DFT results

| formula | space group | case | functional | remark | conduction band minimum below the vacuum level [eV] | lab value |
|---|---|---|---|---|---|---|
| SnBiSbTe4 | R3m | sheet, 1 layer | rev-vdW-DF2 | doubtful | 4.50 | - |
| ZrHfO4 (010) surface | P21/m, no. 11 | film thickness 7.2 Å | DFT (PBEsol) | - | 2.44 | - |
| GaIn3Se4 | Cm, no. 8 | 2D form, 2-layer | PBE+D4 | doubtful | 4.51 | - |
| YGdBr6 | C2, no. 5 | 2D form, 2-layer | PBE+D3(BJ) | - | 5.11 | - |
| HgAs2O6 (11-20) surface | P-31m, no. 162 | film thickness 5.0 Å | DFT (PBEsol) | - | 4.65 | - |
| Na2Te (111) surface | Fm-3m, no. 225 | film thickness 12.3 Å | r2SCAN meta-GGA | - | 1.42 | - |
| wurtzite CuCl | P63mc | (10-10) surface, 9.9 Å film | vdW-DF | - | 4.22 | - |
| Bi3SbSeTe5 (010) surface | Cm, no. 8 | film thickness 4.3 Å | DFT (PBE) | - | 3.50 | - |
| AlGa2P3 (11-20) surface | P3m1, no. 156 | film thickness 3.9 Å | HSE06@PBE | - | 3.44 | - |
| beta-Ga2O3 | C2/m | (001) surface, 5.6 Å film | DFT (PBEsol) | - | 5.39 | Ga2O3 (C2/m): electron affinity 4 eV |
| Ga2TeSe | R3m | sheet, 1 layer | r2SCAN meta-GGA | doubtful | 3.64 | - |
| TaYO4 (010) surface | P2/c, no. 13 | film thickness 16.1 Å | DFT-LDA | - | 3.76 | - |
| Nb2AsP (010) surface | Imm2, no. 44 | film thickness 3.4 Å | DFT (PBE) | - | 4.79 | - |
| Cd2SSe (11-20) surface | R3m, no. 160 | film thickness 6.3 Å | DFT (PBEsol) | - | 4.14 | - |
| Ga2BaAs2 (010) surface | P21/c, no. 14 | film thickness 14.8 Å | HSE06@PBE | - | 2.40 | - |
| Al2CS (11-20) surface | R3m, no. 160 | film thickness 6.9 Å | DFT (PBE) | - | 3.72 | - |
| PtPdSe2S2 | Pc | sheet, 1 layer | HSE06@PBE | doubtful | 4.17 | - |
| PdLi2H4 (101) surface | I4/mmm, no. 139 | film thickness 11.0 Å | DFT (PBEsol) | - | 3.91 | - |
| PtSeTe | P3m1 | sheet, 1 layer | DFT-LDA | doubtful | 4.90 | - |
| SrS | - | (001)-cut slab, approximately 9 Å thick, with Ba on the outermost Sr sites | optB88-vdW | - | 1.15 | - |
| 1T-SnSe2 | - | 2D form, 2-layer | PBE+D3(BJ) | - | 5.28 | SnSe2 (P-3m1): electron affinity 5.18 eV (n-type) |
| RbCsO2 (100) surface | Imm2, no. 44 | film thickness 10.5 Å | PBE+D4 | - | 1.11 | - |
| Sr2OS (11-20) surface | R-3m, no. 166 | film thickness 5.9 Å | DFT-LDA | - | 1.97 | - |
| InGa2Se3 | - | sheet | DFT (PBE) | - | 3.80 | - |
| monoclinic InSe | - | 2D form, 2-layer | HSE06@PBE | - | 3.76 | InSe (layered, R3m): electron affinity 4.45 eV (few layers) |
| HfSn4S10 | C2/m | sheet, 1 layer | PBE+D3(BJ) | doubtful: the k-mesh, or the interpolation on it, may be too coarse | 5.56 | - |
| chalcopyrite CuInS2 | I-42d | (110) surface, 7.9 Å film | revPBE | - | 4.31 | CuInS2 (chalcopyrite, I-42d): electron affinity 4.04 eV |
| InAgSe2 (11-20) surface | P3m1, no. 156 | film thickness 4.3 Å | DFT (PBEsol) | - | 3.93 | - |
| MgCdTe2 | P3m1 | (11-20) surface, 9.1 Å film | DFT (PBEsol) | - | 3.62 | - |
| AgBP2S6 | C2, no. 5 | 2D form, 1 ML | HSE06@PBE | - | 4.13 | - |
| MgO | - | (110)-cut slab, thickness t ≈ 10 Å | RPBE | - | 2.37 | - |
| MoWS2Se2 | - | 2D form, biaxial strain ε_∥ = +2.25% | HSE06 hybrid DFT | - | 4.06 | - |